Computed values

Cl substituting for S in Ga2SeS (P-6m2) (1 in 8) was studied in rSCAN (remark: doubtful: the moment doesn't fit the electron count, so bands are partly filled on this k-mesh), where its calculated widest gap near the Fermi level equals 0.379 eV and its calculated gap between filled and empty levels equals 0.000 eV.
A neutral oxygen interstitial defect (Oᵢ) in barium disulfide (No. 15) (24-site supercell) was studied in DFT (r2SCAN), where its calculated widest gap near the Fermi level equals 1.743 eV and its calculated gap between filled and empty levels equals 1.743 eV. When BaS2 (C2/c) is measured, the band gap is 2.72 eV (nanostructure, diffuse reflectance).